Computed values

| crystal | symmetry | functional | remark | result | measured |
|---|---|---|---|---|---|
| W | Im-3m | PBE | - | single-crystal elastic constant C44 154.1 GPa; Poisson's ratio ν$_{H}$ in the Hill approximation 0.283; polycrystalline longitudinal sound velocity 5.226 km s⁻¹; isotropic aggregate V$_{S}$ 2.873 km s⁻¹; Debye temperature Θ$_{D}$ from the average sound velocity 378.2 K | C44 = 157 GPa (single crystal, 298 K), Poisson's ratio = 0.28 (polycrystal, 295 K), longitudinal speed of sound = 5320 m/s (bcc), transverse speed of sound = 2890 m/s, or 2.89 km/s (298 K, annealed), Debye temperature = 400 K (compiled low-temperature limit) |
| S | P3121 | PET-OMat-S (machine-learned potential) | - | single-crystal elastic constant C44 0.86 GPa; Poisson's ratio ν$_{H}$ in the Hill approximation 0.236 | S (amorphous, glassy): Poisson's ratio = 0.379 (273 K) |
| Ge$_{5}$Si$_{7}$ | P3m1, no. 156 | SevenNet-l3i5 (machine-learned potential) | - | single-crystal elastic constant C44 37.87 GPa; Poisson's ratio ν$_{H}$ in the Hill approximation 0.286; empirical-model Hv 6.194 GPa; polycrystalline longitudinal sound velocity 6.187 km s⁻¹; isotropic aggregate V$_{S}$ 3.389 km s⁻¹; Debye temperature Θ$_{D}$ from the average sound velocity 403.4 K | - |
| HO | P4$_{1}$2$_{1}$2, no. 92 | SevenNet-l3i5+D3(BJ) (machine-learned potential) | - | single-crystal elastic constant C44 9.95 GPa; Poisson's ratio ν$_{H}$ in the Hill approximation 0.208 | - |
| CoPtMnNi | P4mm | PET-OMat-S (machine-learned potential) | doubtful: it relaxed to a cell whose proportions differ from the given one's by over 8% | single-crystal elastic constant C44 117.8 GPa; Poisson's ratio ν$_{H}$ in the Hill approximation 0.340; polycrystalline longitudinal sound velocity 4.665 km s⁻¹; isotropic aggregate V$_{S}$ 2.295 km s⁻¹; Debye temperature Θ$_{D}$ from the average sound velocity 329.9 K | - |
| nickel oxide (NiO) | R-3m, no. 166 | PBEsol | - | single-crystal elastic constant C44 104.5 GPa; largest single-site spin moment (m$_{max}$) 1.264 μB; Poisson's ratio ν$_{H}$ in the Hill approximation 0.345; polycrystalline longitudinal sound velocity 6.792 km s⁻¹; isotropic aggregate V$_{S}$ 3.301 km s⁻¹; Debye temperature Θ$_{D}$ from the average sound velocity 536.0 K | ordered moment = 1.8 μB (NaCl type, rhombohedrally distorted, for Ni), Poisson's ratio = 0.28 (single crystal, 298 K, Voigt-Reuss-Hill average of measured pseudocubic elastic constants), longitudinal speed of sound = 6.58 km/s (trigonal, single crystal, 296 K, Hill average from single-crystal constants, ultrasonic pulse), transverse speed of sound = 3.614 km/s (trigonal, single crystal, 300 K, Hill average from single-crystal constants, ultrasonic pulse), Debye temperature = 571.8 K (trigonal, single crystal, 300 K, from elastic constants, ultrasonic pulse) |
| Sn$_{2}$Ge$_{3}$Si$_{3}$ | P3m1, no. 156 | MACE-MPA-0 (machine-learned potential) | - | single-crystal elastic constant C44 26.13 GPa | - |
| BeCd$_{4}$Mg$_{2}$Se$_{7}$ | R3m, no. 160 | PET-MAD-S 1.6 (machine-learned potential) | - | single-crystal elastic constant C44 16.33 GPa; Poisson's ratio ν$_{H}$ in the Hill approximation 0.345; polycrystalline longitudinal sound velocity 3.929 km s⁻¹; isotropic aggregate V$_{S}$ 1.909 km s⁻¹; Debye temperature Θ$_{D}$ from the average sound velocity 214.5 K | - |